First-principles data

Zn2BeSTe2 (#186) | DFT-LDA | calculated lowest direct band-gap energy E_dir: 0.460 eV
ZnBe3RbPAs2 (#25) | mBEEF | calculated lowest direct band-gap energy E_dir: 0.651 eV
rock-salt BaO, -0.5% biaxial strain in the (001) plane | GLLB-SC | calculated lowest direct band-gap energy E_dir: 4.541 eV [observed: unstrained BaO (NaCl type, Fm-3m): smallest direct gap = 3.98 eV (single crystal, 2 K, direct gap at X point)]
GeSi3 (#187), on the lattice of SnSi3 | DFT-LDA | calculated lowest direct band-gap energy E_dir: 0.336 eV
Y6WO12 (R-3) | SG4 | calculated lowest direct band-gap energy E_dir: 3.231 eV
HfY2MgO6 (#148), on the lattice of MgLa2HfO6 | DD-RSH-CAM | calculated lowest direct band-gap energy E_dir: 6.910 eV
CsBeP (P4/nmm) | HSE | calculated lowest direct band-gap energy E_dir: 1.064 eV
YSrF5 (#2) | HSE | calculated lowest direct band-gap energy E_dir: 7.845 eV
Au2RbCsCl2F4 (#8) | HSEsol+SOC | calculated lowest direct band-gap energy E_dir: 2.994 eV
Mg2CdZnS4 (R3m) | GGA-PBEsol | calculated lowest direct band-gap energy E_dir: 1.877 eV
stishovite (SiO2) (P42/mnm), -3% uniaxial strain along [100], other dimensions held | GGA-PBEsol | calculated lowest direct band-gap energy E_dir: 5.835 eV [observed: unstrained SiO2 (P42/mnm): optical gap = 8.75 eV (single crystal, 290 K, optical absorption threshold)]
orthorhombic LuLaO3, +2% biaxial strain in the (001) plane, other dimensions held | ωB97X | calculated lowest direct band-gap energy E_dir: 11.17 eV [observed: unstrained LuLaO3 (perovskite, Pnma): optical gap = 5.6 eV]
SiAsS (#2), +2.4% uniaxial strain along [100], other dimensions held | DD-r2SCANH | calculated lowest direct band-gap energy E_dir: 2.967 eV
Zr2Cu4Se3S3 (#8), -3% biaxial strain in the (001) plane | MN15 | calculated lowest direct band-gap energy E_dir: 2.740 eV
Al2InP2As (#44) | r²SCAN | calculated lowest direct band-gap energy E_dir: 1.534 eV
SnCaF6 (#225), at 4 GPa | r2SCANh | calculated lowest direct band-gap energy E_dir: 8.073 eV
Ga3InPAs3 (#38) | sX-LDA | calculated lowest direct band-gap energy E_dir: 0.549 eV
AlGaN2 (#129), at 10 GPa | WC | calculated lowest direct band-gap energy E_dir: 2.495 eV
hexagonal perovskite NiBaO3 | TM | calculated lowest direct band-gap energy E_dir: 1.528 eV
PtK2S2 (#36) | HSE | calculated lowest direct band-gap energy E_dir: 2.934 eV
MgSiO3 (#72) | RS-DDH | calculated lowest direct band-gap energy E_dir: 8.966 eV [observed: MgSiO3 (enstatite, Pbca): band gap = 8.8 eV (300 K, normal-incidence specular reflectance)]
Mg4ZnO5 (Immm), -3% biaxial strain in the (010) plane | SCAN | calculated lowest direct band-gap energy E_dir: 4.562 eV
AlGaInYSb4 (#6) | BLYP | calculated lowest direct band-gap energy E_dir: 0.300 eV
AuLaOS (#67) | HSE | calculated lowest direct band-gap energy E_dir: 1.686 eV